Simulation summary

formula  space group  system  theory  volume [Å³/atom]  experiment
Ti2Se  P63/mmc  -  r²SCAN  17.5  Ti2Se (Pnnm): volume = 16.46 Å³/atom (diffraction)
Ca₂CrO₄  I4/mmm, no. 139  FM  MS1  11.9  -
C₁₀H₄F₂O₂Se  Pnma, no. 62  -  SevenNet-l3i5+D3(BJ) (machine-learned potential)  11.3  -
Ba₅Bi₂OS  P4/mmm, no. 123  -  r²SCAN  37.5  -
MoS2  P-6m2  +1.5% biaxial strain in the (0001) plane  r²SCAN+D3(BJ)  18.9  unstrained MoS2 (R3m): volume = 17.73 Å³/atom (diffraction)
NbN  Fm-3m, no. 225  -  r²SCAN  10.7  volume = 10.47 Å³/atom (diffraction)
CdLa5S8  I-4  -  r²SCAN  24.0  -
Ge3SnSe2Te2  P4mm  -1.6% uniaxial strain along [110]  PBEsol  24.9  -
CoCuIn  I4mm  at 8 GPa  PBEsol  13.0  -
LiRuO3  R-3  -  SevenNet-l3i5 (machine-learned potential)  10.9  -
V4InAlC2  P-6m2  at 3 GPa  r²SCAN  12.4  -
Zr₂InN  P6₃/mmc, no. 194  -  PBEsol  17.1  -